First-principles data

Q: What does r²SCAN give for perovskite KZnF3 [Pm-3m] (+1.5% biaxial strain in the (001) plane)?
A: The volume per atom is 14 A^3/atom.
In experiments on unstrained KZnF3 (Pm-3m), the volume is 13.29 Å³/atom (diffraction).

Q: What does AM05 give for Mg4NiGa [I422]?
A: The volume per atom is 18 A^3/atom.

Q: What does r²SCAN give for LaZnGa [P63/mmc]?
A: The volume per atom is 23 A^3/atom.

Task: estimate the MACE-MPA-0 (machine-learned potential) result for Y6NbO12 [R-3].
Answer: volume per atom 14 A^3/atom

Q: What does MS2 give for Ti4AuZnC2 [P-6m2]?
A: The volume per atom is 14 A^3/atom.

Task: estimate the PET-OMat-S (machine-learned potential) result for CGeSi3 [R3m].
Answer: volume per atom 17 A^3/atom

Q: What does PET-OMAD-S (machine-learned potential) give for wurtzite HgSe [P6_3mc]?
A: The volume per atom is 29 A^3/atom.
When HgSe (F-43m) is measured, the volume is 28.07 Å³/atom (diffraction).

Task: estimate the PET-OMAD-S (machine-learned potential) result for Mg3Hf2ZrIr3Al3 [Imm2].
Answer: volume per atom 16 A^3/atom

Task: estimate the r²SCAN result for cubic Ba2BiTaO6 [Fm-3m].
Answer: volume per atom 16 A^3/atom

Q: What does LDA give for Mg5HgO6 [C2/m]?
A: The volume per atom is 10 A^3/atom.

Q: What does PET-MAD-S 1.6+D3(BJ) (machine-learned potential) give for CIN [R3m] (pressure: 3 GPa)?
A: The volume per atom is 21 A^3/atom.

Q: What does optB88-vdW give for NiAs-type IrSn [P63/mmc] (+1.5% biaxial strain in the (11-20) plane)?
A: The volume per atom is 20 A^3/atom.
As measured, unstrained IrSn (P63/mmc) has a volume of 19.05 Å³/atom (diffraction).

Q: What does LDA give for VSb2 [I4/mcm]?
A: The volume per atom is 19 A^3/atom.
Measurements on VSb2 (I4/mcm) find a volume of 20.18 Å³/atom (293 K, diffraction).

Q: What does PBEsol+D3(BJ) give for RbMg4P2As [P4/mmm]?
A: The volume per atom is 23 A^3/atom.

Task: estimate the r²SCAN result for Ge3Si [R3m] (+1% biaxial strain in the (0001) plane).
Answer: volume per atom 22 A^3/atom

Task: estimate the r²SCAN result for MnAgZnIn [P4mm] (-1.5% uniaxial strain along [110]).
Answer: volume per atom 17 A^3/atom

Q: What does PBEsol give for Pd2GaAl2 [C2/m]?
A: The volume per atom is 16 A^3/atom.

Q: What does MS0 give for NbAu2 [P6/mmm] (at 12 GPa)?
A: The volume per atom is 16 A^3/atom.
As measured, NbAu2 (P6/mmm) at ambient pressure has a volume of 16.89 Å³/atom (diffraction).

Task: estimate the MACE-MPA-0 (machine-learned potential) result for HfGeO4 [C222_1].
Answer: volume per atom 25 A^3/atom
Measurements on HfGeO4 (I41/a) find a volume of 10.34 Å³/atom (diffraction).

Task: estimate the PBEsol result for KRb3Tl4S4 [P3m1].
Answer: volume per atom 33 A^3/atom

Q: What does vdW-DF3-opt2 give for Ag3CuIn2 [Pm]?
A: The volume per atom is 18 A^3/atom.

Task: estimate the PBEsol result for WTi2TaC4 [R3m].
Answer: volume per atom 10 A^3/atom

Q: What does SevenNet-0 (machine-learned potential) give for CaBiO3 [R3] (pressure: 5 GPa)?
A: The volume per atom is 15 A^3/atom.

Task: estimate the PBEsol result for ZrSnO4 [I4_1md].
Answer: volume per atom 12 A^3/atom

Task: estimate the PBEsol result for Ga4N2AsSb [P3m1].
Answer: volume per atom 17 A^3/atom

Q: What does HSE06 give for GaAl3PAs3 [Cm]?
A: The volume per atom is 22 A^3/atom.

Task: estimate the PBEsol+U result for KCuTe [P6_3/mmc].
Answer: volume per atom 29 A^3/atom
Measurements on it find a volume of 28.57 Å³/atom (diffraction).

Q: What does HSE12+SOC give for YC2 [C2/m]?
A: The volume per atom is 13 A^3/atom.
Experiment gives YC2 (I4/mmm) a volume of 13.95 Å³/atom (diffraction).

Task: estimate the r²SCAN result for NbRh [P4/mmm] (+1.6% equibiaxial strain in (100)).
Answer: volume per atom 16 A^3/atom
Measurements on unstrained NbRh (P4/mmm) find a volume of 15.38 Å³/atom (diffraction).

Task: estimate the PET-OMAD-S (machine-learned potential) result for D019 YMg3.
Answer: volume per atom 24 A^3/atom

Task: estimate the PBEsol result for AlGa3N2As2 [P3m1].
Answer: volume per atom 17 A^3/atom

Q: What does WC give for Na3AuTe2 [R-3c]?
A: The volume per atom is 31 A^3/atom.